Computed values

Compound & Symmetry & Case & Theory & Result & expt. \\
\hline
trigonal SrMg$_{2}$Sb$_{2}$ & P$\bar{3}$m1 & -2% biaxial strain in the (0001) plane & DFT-PBEsol & lattice parameter along the a axis 4.608 Å; lattice constant c 7.861 Å; ρ 4.363 g cm⁻³; ⟨d$_{NN}$⟩ 2.925 Å; shortest bond length from Sr to its first coordination sphere 3.329 Å; largest Sr–ligand distance in the first coordination shell 3.329 Å & unstrained SrMg2Sb2 (Al2CaSi2 type, P-3m1): a = 4.7, c = 7.83 Å (X-ray diffraction), density 4.2 g/cm³ (X-ray density) \\
wurtzite ZnO & P6$_{3}$mc & +0.75% biaxial strain in the (0001) plane & DFT-PBEsol & lattice parameter along the a axis 3.256 Å; lattice constant c 5.175 Å; ρ 5.690 g cm⁻³; ⟨d$_{NN}$⟩ 1.975 Å; shortest bond length from Zn to its first coordination sphere 1.975 Å; largest Zn–ligand distance in the first coordination shell 1.982 Å & unstrained ZnO (P63mc): a = 3.252, c = 5.203 Å; unstrained ZnO (zincite, P63mc): density 5.61 g/cm³ \\
trigonal GeSSe & P3m1 & -1.5% uniaxial strain along [0001] & r2SCAN+D3(BJ) & lattice parameter along the a axis 3.506 Å; lattice constant c 5.904 Å; ρ 4.854 g cm⁻³; ⟨d$_{NN}$⟩ 2.466 Å; shortest bond length from Se to its first coordination sphere 2.517 Å; largest Se–ligand distance in the first coordination shell 2.517 Å & unstrained GeSSe (α): density 4 g/cm³ \\
TiTaC2 & R-3m & - & DFT-PBEsol & lattice parameter along the a axis 3.095 Å; lattice constant c 15.11 Å; ρ 10.05 g cm⁻³; ⟨d$_{NN}$⟩ 2.179 Å & - \\
rock-salt TiN & Fm-3m & +2.4% uniaxial strain along [111] & DFT-PBEsol & lattice parameter along the a axis 4.221 Å; ρ 5.468 g cm⁻³; ⟨d$_{NN}$⟩ 2.110 Å; shortest bond length from N to its first coordination sphere 2.110 Å; largest N–ligand distance in the first coordination shell 2.110 Å; mean transverse normal strain -0.614 % & unstrained TiN (NaCl type, Fm-3m): density 5.44 g/cm³; unstrained TiN (cubic, Fm-3m): a = 4.24 Å (298 K) \\
zinc-blende AlP & F-43m & - & DFT-PBEsol & lattice parameter along the a axis 5.471 Å; ρ 2.351 g cm⁻³; ⟨d$_{NN}$⟩ 2.369 Å; shortest bond length from Al to its first coordination sphere 2.369 Å; largest Al–ligand distance in the first coordination shell 2.369 Å & a = 5.46 Å (300 K), density 2.4 g/cm³ (cubic, 300 K) \\
tetragonal PtS & P4$_{2}$/mmc & -2.25% uniaxial strain along [001] & DFT-PBEsol & lattice parameter along the a axis 3.510 Å; lattice constant c 5.930 Å; ρ 10.32 g cm⁻³; ⟨d$_{NN}$⟩ 2.297 Å; shortest bond length from Pt to its first coordination sphere 2.297 Å; largest Pt–ligand distance in the first coordination shell 2.297 Å & unstrained PtS (P42/mmc): density 10.1 g/cm³; unstrained PtS (tetragonal, P42/mmc): a = 3.47, c = 6.109 Å \\
wurtzite CdTe & P6$_{3}$mc & - & DFT-PBEsol & lattice parameter along the a axis 4.585 Å; lattice constant c 7.521 Å; ρ 5.822 g cm⁻³; ⟨d$_{NN}$⟩ 2.811 Å & a = 4.57, c = 7.47 Å, density 5.9 g/cm³ (wurtzite, 300 K) \\
zinc-blende BP & F-43m & - & DFT-PBEsol & lattice parameter along the a axis 4.521 Å; ρ 3.003 g cm⁻³; ⟨d$_{NN}$⟩ 1.958 Å; average distance between B and its 4 nearest neighbours 1.958 Å & a = 4.54 Å (cubic), density 2.9 g/cm³ (sphalerite, low-temperature form) \\
γ-MoC & P-6m2 & at 10 GPa & DFT-PBEsol & lattice parameter along the a axis 2.864 Å; lattice constant c 2.787 Å; ρ 9.056 g cm⁻³; ⟨d$_{NN}$⟩ 2.162 Å; shortest bond length from C to its first coordination sphere 2.162 Å; largest C–ligand distance in the first coordination shell 2.162 Å & MoC (WC type, P-6m2) at ambient pressure: density 8.774 g/cm³ (298 K, theoretical, from lattice constants); MoC (γ, Bh, P-6m2) at ambient pressure: a = 2.91, c = 2.82 Å \\
rock-salt RbI & Fm$\bar{3}$m & - & DFT-PBEsol & lattice parameter along the a axis 7.299 Å; ρ 3.627 g cm⁻³; ⟨d$_{NN}$⟩ 3.650 Å; shortest bond length from I to its first coordination sphere 3.650 Å; largest I–ligand distance in the first coordination shell 3.650 Å & a = 7.33 Å (rock salt, 298 K), density 3.55 g/cm³ (NaCl type) \\
β-cristobalite SiO$_{2}$ & I$\bar{4}$2d & -2% uniaxial strain along [001] & DFT-PBEsol & lattice parameter along the a axis 5.033 Å; lattice constant c 7.205 Å; ρ 2.187 g cm⁻³; ⟨d$_{NN}$⟩ 1.620 Å; shortest bond length from O to its first coordination sphere 1.620 Å; largest O–ligand distance in the first coordination shell 1.620 Å & unstrained SiO2 (hexagonal): density 2650 kg/m³ (298 K); unstrained SiO2 (β-cristobalite, I-42d): a = 5.07, c = 7.17 Å \\